According to r2SCAN, Ni2CuIn (space group P4/mmm) has an average volume per atom of 12.9 Å³/atom.
At the r2SCAN level, orthorhombic La6Cd3In (space group #25) shows an average volume per atom of 31.9 Å³/atom.
At the PBEsol level, cubic Ba3SrO4 (space group #221) shows an average volume per atom of 19.8 Å³/atom.
At the GAM level, cubic CoCu4In (space group #216) (remark: not the ground state; doubtful) shows an average volume per atom of 14.2 Å³/atom.
According to r2SCAN, rhombohedral MgAsO3 (space group #148) has an average volume per atom of 10.5 Å³/atom.
Measurements on unstrained InVO4 (Cmcm) find a volume of 13.53 Å³/atom (diffraction). According to PET-OMat-S (machine-learned potential), wolframite-type InVO4 (space group P2/c) (-1.5% biaxial strain in the (100) plane) has an average volume per atom of 11.3 Å³/atom.
At the LDA level, trigonal Ga3NAs2 (space group #156) (at 6 GPa) shows an average volume per atom of 17.2 Å³/atom.
According to MACE-MPA-0 (machine-learned potential), trigonal Ba3HfTi2O9 (space group #164) has an average volume per atom of 13.7 Å³/atom.
According to r2SCAN, L12 Pt3Cd has an average volume per atom of 16.1 Å³/atom.
According to PBEsol, half-Heusler ZrIrSb has an average volume per atom of 20.7 Å³/atom.
At the r2SCAN level, Rb2K2SeS (space group Pmn21) (-0.5% biaxial strain in the (010) plane) shows an average volume per atom of 34.1 Å³/atom.
Experiment gives unstrained SrAuSb (P63/mmc) a volume of 27.40 Å³/atom (diffraction). According to MACE-MPA-0 (machine-learned potential), hexagonal SrAuSb (space group #187) (-1.6% strain applied along the [11-20] axis) has an average volume per atom of 28.6 Å³/atom.
At the r2SCAN level, hexagonal Ti5In (space group #189) ((0001) in-plane biaxial strain of -0.5%) shows an average volume per atom of 17.7 Å³/atom.
According to r2SCAN, baddeleyite-type lutetium oxyfluoride has an average volume per atom of 13.3 Å³/atom.
Measurements on PbWO4 (I41/a) find a volume of 14.87 Å³/atom (1 K, diffraction). According to r2SCAN, orthorhombic PWO (space group #63) has an average volume per atom of 13.9 Å³/atom.
According to HSE06, tetragonal Co3TlAl2 (space group #123) has an average volume per atom of 12.6 Å³/atom.
At the MACE-MPA-0 (machine-learned potential) level, rhombohedral MgCdPd3Si (space group #160) (+0.8% strain applied along the [1-100] axis) shows an average volume per atom of 16.6 Å³/atom.
According to HSE06, MoRu3 (space group P63/mmc) has an average volume per atom of 13.7 Å³/atom.
In the lab, unstrained ScPd2Sn (Fm-3m) shows a volume of 17.19 Å³/atom (diffraction). At the rev-vdW-DF2 level, Heusler ScPd2Sn (space group #225) (+2% strain applied along the [001] axis) shows an average volume per atom of 18.0 Å³/atom.
At the HSE06 level, NbVB2 (space group Amm2) shows an average volume per atom of 10.1 Å³/atom.
At the AM05 level, Fe6AlGaSi4 (space group I4/mmm) (+3% uniaxial strain along [001]) shows an average volume per atom of 10.7 Å³/atom.
At the MACE-MPA-0 (machine-learned potential) level, Mg2CdHgSe4 (space group Pm) shows an average volume per atom of 30.2 Å³/atom.
At the HSE06 level, tetragonal MgHg4Se5 (space group #82) shows an average volume per atom of 28.8 Å³/atom.
At the r²SCAN+SOC level, AuSnSb (space group P3m1) shows an average volume per atom of 24.9 Å³/atom.